{"compound": "Ca1 Ge1 H1 Ni1", "space_group": "P4/nmm", "method": "r2SCAN", "phonon contribution to the basal-plane electrical resistivity at room temperature [μΩ cm]": 18.28, "phonon-limited resistivity along the c axis at room temperature [μΩ cm]": 190.4, "electron-phonon coupling parameter": 0.398, "electron MFP at room temperature [nm]": 6.893}
{"compound": "B1 N1 Zr3", "space_group": "R-3", "system": "lattice parameters set to Zr3CN values", "method": "r2SCAN", "phonon contribution to the basal-plane electrical resistivity at room temperature [μΩ cm]": 93.14, "phonon-limited resistivity along the c axis at room temperature [μΩ cm]": 105.4, "electron-phonon coupling parameter": 0.741, "electron MFP at room temperature [nm]": 2.078}
{"compound": "Al3 Pt1 Ru2", "space_group": "P4/mmm", "method": "r2SCAN", "phonon contribution to the basal-plane electrical resistivity at room temperature [μΩ cm]": 6.664, "phonon-limited resistivity along the c axis at room temperature [μΩ cm]": 9.133, "electron MFP at room temperature [nm]": 20.40}
{"compound": "Al2 Mo5 V1", "space_group": "P-4m2", "method": "r2SCAN", "phonon contribution to the basal-plane electrical resistivity at room temperature [μΩ cm]": 27.64, "phonon-limited resistivity along the c axis at room temperature [μΩ cm]": 29.61, "electron-phonon coupling parameter": 0.254, "electron MFP at room temperature [nm]": 8.106}
{"compound": "C1 Cd1 Ti2", "space_group": "P6_3/mmc", "method": "r2SCAN", "phonon contribution to the basal-plane electrical resistivity at room temperature [μΩ cm]": 11.73, "phonon-limited resistivity along the c axis at room temperature [μΩ cm]": 63.37, "electron-phonon coupling parameter": 0.233, "electron MFP at room temperature [nm]": 9.586}
{"compound": "Mg1 Zr1", "space_group": "P-3m1", "method": "PBEsol", "phonon contribution to the basal-plane electrical resistivity at room temperature [μΩ cm]": 55.26, "phonon-limited resistivity along the c axis at room temperature [μΩ cm]": 60.45, "electron-phonon coupling parameter": 0.870, "electron MFP at room temperature [nm]": 4.443}
{"compound": "Pt1 Rh5", "space_group": "P-62m", "method": "r2SCAN", "phonon contribution to the basal-plane electrical resistivity at room temperature [μΩ cm]": 16.44, "phonon-limited resistivity along the c axis at room temperature [μΩ cm]": 10.82, "electron-phonon coupling parameter": 0.644, "electron MFP at room temperature [nm]": 3.507}
{"compound": "Cu1 Pd1", "space_group": "P3m1", "method": "PBEsol", "phonon contribution to the basal-plane electrical resistivity at room temperature [μΩ cm]": 3.492, "phonon-limited resistivity along the c axis at room temperature [μΩ cm]": 4.604, "electron-phonon coupling parameter": 0.141, "electron MFP at room temperature [nm]": 24.15, "experimental value": "Cu1 Pd1 (Pm-3m): resistivity = 5.48 μΩ cm (polycrystal, 295 K, resistometry)"}
{"compound": "As1 Ga3 N1 P1", "space_group": "P3m1", "system": "at p = 5 GPa", "method": "PBEsol", "remark": "doubtful", "phonon contribution to the basal-plane electrical resistivity at room temperature [μΩ cm]": 62.90, "phonon-limited resistivity along the c axis at room temperature [μΩ cm]": 127.1, "electron-phonon coupling parameter": 0.188, "electron MFP at room temperature [nm]": 13.07}
{"compound": "α-ditantalum carbide", "method": "PBEsol", "phonon contribution to the basal-plane electrical resistivity at room temperature [μΩ cm]": 15.85, "phonon-limited resistivity along the c axis at room temperature [μΩ cm]": 12.82, "electron-phonon coupling parameter": 0.180, "electron MFP at room temperature [nm]": 17.55, "experimental value": "resistivity = 49 μΩ cm (293 K)"}
{"compound": "IrCuAl4", "space_group": "R-3m", "method": "r2SCAN", "phonon contribution to the basal-plane electrical resistivity at room temperature [μΩ cm]": 8.238, "phonon-limited resistivity along the c axis at room temperature [μΩ cm]": 11.78, "electron-phonon coupling parameter": 0.356, "electron MFP at room temperature [nm]": 13.12}
{"compound": "Al5 Ti3", "space_group": "P4/mmm", "method": "PBEsol", "phonon contribution to the basal-plane electrical resistivity at room temperature [μΩ cm]": 32.90, "phonon-limited resistivity along the c axis at room temperature [μΩ cm]": 44.98, "electron-phonon coupling parameter": 0.522, "electron MFP at room temperature [nm]": 4.370}
{"compound": "Mg1 Rh1 Y2", "space_group": "P4/mmm", "method": "r2SCAN", "phonon contribution to the basal-plane electrical resistivity at room temperature [μΩ cm]": 19.66, "phonon-limited resistivity along the c axis at room temperature [μΩ cm]": 36.68, "electron-phonon coupling parameter": 0.405, "electron MFP at room temperature [nm]": 6.227}
{"compound": "ZrWIr6", "space_group": "P-6m2", "system": "on the lattice of TaWIr6", "method": "r2SCAN", "phonon contribution to the basal-plane electrical resistivity at room temperature [μΩ cm]": 10.72, "phonon-limited resistivity along the c axis at room temperature [μΩ cm]": 8.901, "electron-phonon coupling parameter": 0.245, "electron MFP at room temperature [nm]": 15.11}
{"compound": "In1 Si1 Sr1 Zn2", "space_group": "I4mm", "method": "r2SCAN", "phonon contribution to the basal-plane electrical resistivity at room temperature [μΩ cm]": 14.20, "phonon-limited resistivity along the c axis at room temperature [μΩ cm]": 44.39, "electron-phonon coupling parameter": 0.324, "electron MFP at room temperature [nm]": 12.79}
{"compound": "fcc platinum", "system": "(111) in-plane biaxial strain of +1.5%", "method": "r2SCAN", "phonon contribution to the basal-plane electrical resistivity at room temperature [μΩ cm]": 10.97, "phonon-limited resistivity along the c axis at room temperature [μΩ cm]": 9.591, "electron-phonon coupling parameter": 0.716, "electron MFP at room temperature [nm]": 5.015, "experimental value": "unstrained Pt (Fm-3m): resistivity = 10.6 μΩ cm (wire), electron–phonon coupling constant = 0.6 (empirical, from tunnelling, Tc and specific heat); unstrained Pt (fcc, Fm-3m): resistivity = 9.8 μΩ cm (273 K)"}
{"compound": "Al2 Hf1 Ti1", "space_group": "P4/mmm", "method": "r2SCAN", "phonon contribution to the basal-plane electrical resistivity at room temperature [μΩ cm]": 15.66, "phonon-limited resistivity along the c axis at room temperature [μΩ cm]": 27.91, "electron-phonon coupling parameter": 0.439, "electron MFP at room temperature [nm]": 5.738}
{"compound": "Cu3 Zn1", "space_group": "P-6m2", "method": "PBEsol", "phonon contribution to the basal-plane electrical resistivity at room temperature [μΩ cm]": 3.736, "phonon-limited resistivity along the c axis at room temperature [μΩ cm]": 3.115, "electron-phonon coupling parameter": 0.230, "electron MFP at room temperature [nm]": 23.43}
{"compound": "Ge1 Te2 Y3", "space_group": "P-3m1", "method": "r2SCAN", "phonon contribution to the basal-plane electrical resistivity at room temperature [μΩ cm]": 31.24, "phonon-limited resistivity along the c axis at room temperature [μΩ cm]": 29.01, "electron-phonon coupling parameter": 0.296, "electron MFP at room temperature [nm]": 8.166}
{"compound": "Au3 Pd1", "space_group": "P6_3/mmc", "method": "PBEsol", "phonon contribution to the basal-plane electrical resistivity at room temperature [μΩ cm]": 2.847, "phonon-limited resistivity along the c axis at room temperature [μΩ cm]": 3.371, "electron-phonon coupling parameter": 0.122, "electron MFP at room temperature [nm]": 35.45}
{"compound": "Rh5Pd", "space_group": "P4/mmm", "method": "PBEsol", "phonon contribution to the basal-plane electrical resistivity at room temperature [μΩ cm]": 6.982, "phonon-limited resistivity along the c axis at room temperature [μΩ cm]": 8.584, "electron-phonon coupling parameter": 0.392, "electron MFP at room temperature [nm]": 6.067}
{"compound": "C2 Nb3", "space_group": "R3m", "system": "lattice parameters set to Zr3C2 values", "method": "PBEsol", "phonon contribution to the basal-plane electrical resistivity at room temperature [μΩ cm]": 44.24, "phonon-limited resistivity along the c axis at room temperature [μΩ cm]": 71.05, "electron-phonon coupling parameter": 0.784, "electron MFP at room temperature [nm]": 2.914}
{"compound": "Al3 Ni1 Pd2", "space_group": "P4/mmm", "method": "r2SCAN", "phonon contribution to the basal-plane electrical resistivity at room temperature [μΩ cm]": 7.560, "phonon-limited resistivity along the c axis at room temperature [μΩ cm]": 9.181, "electron-phonon coupling parameter": 0.394, "electron MFP at room temperature [nm]": 14.27}
{"compound": "Rh1 Si2 Ti2", "space_group": "P4/mbm", "method": "PBEsol", "remark": "doubtful", "phonon contribution to the basal-plane electrical resistivity at room temperature [μΩ cm]": 159.6, "phonon-limited resistivity along the c axis at room temperature [μΩ cm]": 42.16, "electron-phonon coupling parameter": 0.264, "electron MFP at room temperature [nm]": 4.048}
{"compound": "Al3 Ca3 Cu1 Ge2", "space_group": "P-62m", "method": "r2SCAN", "phonon contribution to the basal-plane electrical resistivity at room temperature [μΩ cm]": 30.10, "phonon-limited resistivity along the c axis at room temperature [μΩ cm]": 29.27, "electron-phonon coupling parameter": 0.194, "electron MFP at room temperature [nm]": 14.25}
{"compound": "Ga1 Zn5", "space_group": "P-3m1", "method": "PBEsol", "remark": "doubtful", "phonon contribution to the basal-plane electrical resistivity at room temperature [μΩ cm]": 6.072, "phonon-limited resistivity along the c axis at room temperature [μΩ cm]": 7.992, "electron-phonon coupling parameter": 0.646, "electron MFP at room temperature [nm]": 10.02}
{"compound": "Au2 Ba1 P4", "space_group": "I4/mmm", "method": "r2SCAN", "phonon contribution to the basal-plane electrical resistivity at room temperature [μΩ cm]": 205.1, "phonon-limited resistivity along the c axis at room temperature [μΩ cm]": 78.95, "electron-phonon coupling parameter": 1.029, "electron MFP at room temperature [nm]": 3.909}
{"compound": "C2 Mo2 V1", "space_group": "R-3m", "system": "lattice parameters set to Ta2VC2 values", "method": "PBEsol", "phonon contribution to the basal-plane electrical resistivity at room temperature [μΩ cm]": 39.02, "phonon-limited resistivity along the c axis at room temperature [μΩ cm]": 56.90, "electron-phonon coupling parameter": 1.149, "electron MFP at room temperature [nm]": 1.914}
{"compound": "Au1 Pt1", "space_group": "P6_3/mmc", "method": "r2SCAN", "phonon contribution to the basal-plane electrical resistivity at room temperature [μΩ cm]": 5.814, "phonon-limited resistivity along the c axis at room temperature [μΩ cm]": 5.475, "electron-phonon coupling parameter": 0.262, "electron MFP at room temperature [nm]": 17.52, "experimental value": "Au0.5Pt0.5 (alloy): resistivity = 43.5 μΩ cm (quenched single-phase solid solution, approximate maximum near 50% Au)"}
{"compound": "Ba1 In1 Rh2", "space_group": "R-3m", "method": "r2SCAN", "phonon contribution to the basal-plane electrical resistivity at room temperature [μΩ cm]": 39.42, "phonon-limited resistivity along the c axis at room temperature [μΩ cm]": 145.5, "electron-phonon coupling parameter": 1.008, "electron MFP at room temperature [nm]": 5.260}
{"compound": "Ag2 Mg3 Zn1", "space_group": "P4/mmm", "method": "r2SCAN", "phonon contribution to the basal-plane electrical resistivity at room temperature [μΩ cm]": 5.766, "phonon-limited resistivity along the c axis at room temperature [μΩ cm]": 6.593, "electron-phonon coupling parameter": 0.318, "electron MFP at room temperature [nm]": 18.73}
{"compound": "Pt3 Ru1", "space_group": "I4/mmm", "system": "lattice parameters set to RuIr3 values", "method": "PBEsol", "phonon contribution to the basal-plane electrical resistivity at room temperature [μΩ cm]": 6.289, "phonon-limited resistivity along the c axis at room temperature [μΩ cm]": 12.07, "electron-phonon coupling parameter": 0.288, "electron MFP at room temperature [nm]": 8.214}